First-principles data

As measured, SiC (F-43m) has a band gap of 2.39 eV (cubic, 300 K). We ran DFT-HSE06 on 3C-SiC (No. 216) and found that its theoretical VBM–CBM gap is 2.3 eV. We ran MACE-MPA-0 (machine-learned potential) on MnAl$_2$B$_6$ (No. 12) and found that its formation energy is -0.1 eV atom⁻¹. We ran AM05 on MoPtMn$_2$ (No. 216) (remark: doubtful: it includes the strain energy of another functional's geometry) and found that its formation energy is 0.1 eV atom⁻¹. We ran DFT-PBE on WMoO6 (Fm-3m) and found that its formation energy is -2.0 eV atom⁻¹. When Lu$_4$As$_3$P (No. 221) is calculated with DFT-PBE (remark: doubtful), the volume is 23 Å3/atom. When Zn$_3$AsSb (No. 221) is calculated with DFT-PBEsol, the volume is 22 Å3/atom. We ran DFT-PBE on Mo$_3$C (No. 63) (P = 6 GPa) and found that its N(E) within ~0.2 eV of E$_F$ is 0.646 states/eV per atom. When chalcopyrite CuInS$_2$ ((100)-plane biaxial strain: -3%, cell clamped out of plane) is calculated with DFT-PBE, the strain energy per atom is 19.10 meV atom⁻¹ and the ⟨σ$_∥$⟩ (tension positive) is -4.830 GPa. We ran PET-OMat-S (machine-learned potential) on AgInSn (Cm) and found that its volume is 26 Å3/atom. We ran DFT-r2SCAN on Zn$_2$SeS (No. 156) and found that its formation energy is -0.9 eV atom⁻¹. We ran PBE+D3(BJ) on W$_2$Mo$_2$S$_3$Te$_5$ (No. 6) and found that its theoretical VBM–CBM gap is 0.6 eV. We ran PBE0 on HgZnSiSe$_2$S$_2$ (No. 81) ((110)-plane biaxial strain: -1.5%) and found that its theoretical direct gap E$_g$,dir is 3.050 eV. We ran PBE+D3(BJ) on WMoSe$_2$Te$_2$ (No. 156) (remark: without LO-TO splitting) and found that its highest phonon wavenumber at q = 0 (without LO–TO splitting) is 320 cm-1. When AlB$_5$P$_6$ (No. 187) is calculated with PET-OMAD-S+D3(BJ) (machine-learned potential), the lowest optical phonon frequency at Γ (imaginary shown as negative) is -437.9 cm-1. We ran revTPSS on HfPtS$_4$ (No. 10) (under uniaxial strain of -3% in the [001] direction) and found that its m$_h$* (harmonic average over directions) is 0.498 m_0. When TiCrC$_2$ (No. 166) ((11$\bar{2}$0)-plane biaxial strain: -0.75%) is calculated with DFT-PBEsol, the N(E) within ~0.2 eV of E$_F$ is 0.483 states/eV per atom, the mean carrier speed at the Fermi energy is 2.889 10⁵ m/s, the strain energy per atom is 2.105 meV atom⁻¹ and the ⟨σ$_∥$⟩ (tension positive) is -4.946 GPa. As measured, unstrained WP (Pnma) has a volume of 14.39 Å³/atom (diffraction). When WP (No. 109) (under uniaxial strain of +3% in the [100] direction) is calculated with DFT-PBEsol, the volume is 14 Å3/atom. Experiment gives Hf3N4 (I-43d) a band gap of 2.05 eV (soft X-ray absorption and emission spectroscopy). We ran DFT (LDA) on Hf$_3$N$_4$ (No. 227) and found that its theoretical direct gap E$_g$,dir is 0.953 eV. We ran DFT-r2SCAN on HfTiZr2O8 (P-42m) (-1.5% uniaxial strain along [001]) and found that its electron effective mass m* is 2.12 m_0. We ran DFT-PBEsol on Mn$_4$AuZn$_3$ (No. 123) (under uniaxial strain of +0.5% in the [100] direction) and found that its theoretical VBM–CBM gap is 0.0 eV. When Pb2HfSnO6 (P4/mmm) is calculated with DFT-PBEsol (remark: doubtful), the m$_h$* (harmonic average over directions) is 0.511 m_0. When unstrained In2O3 (Ia-3) is measured, the electronic permittivity is 4.08 (single crystal) and the refractive index is 1.95 (at 1250 nm). We ran DFT-PBE on corundum-type In$_2$O$_3$ ((0001)-plane biaxial strain: +3.6%) (remark: doubtful) and found that its mean electronic dielectric constant ε$_∞$ is 6.389 and its direction-averaged n(0) is 2.528. We ran rev-vdW-DF2 on PtPdS$_4$ (No. 10) and found that its volume is 18 Å3/atom. We ran DFT-PBE on Cs$_2$LiInCl$_6$ (No. 123) and found that its electron effective mass m* is 0.65 m_0.